Formula  Space group  Functional  Volume [Å^3/atom]  measured
RhCo<sub>6</sub>Ni  No. 123  PET-OMat-S (machine-learned potential)  11  -
TiRhPtZn  I-4m2  r2SCAN meta-GGA  14  -
Mg2Cd2Te3S  Cm  SOGGA  31  -
Ru<sub>2</sub>Ni<sub>3</sub>Al<sub>2</sub>Si<sub>3</sub>  No. 38  GGA-PBEsol  12  -
Lu<sub>3</sub>InS<sub>2</sub>O<sub>4</sub>  No. 1  GGA-PBEsol  17  -
YbNiC<sub>2</sub>  No. 38  GGA-PBEsol  12  -
ordered Al<sub>0.25</sub>In<sub>0.75</sub>Se  No. 8  r²SCAN+D3(BJ)  28  -
Ru<sub>5</sub>Rh  No. 155  PET-OMat-S (machine-learned potential)  14  -
WCu<sub>5</sub>PtNi  No. 107  MACE-MPA-0 (machine-learned potential)  13  -
Pb2Ti4O9ClF  Cm  DFT-LDA  13  -
FrAgSnCl<sub>2</sub>F<sub>4</sub>  No. 5  r2SCAN meta-GGA  26  -
cubic BaSnO<sub>3</sub>  No. 221  GGA-PBEsol  14  volume 13.87 Å³/atom (diffraction)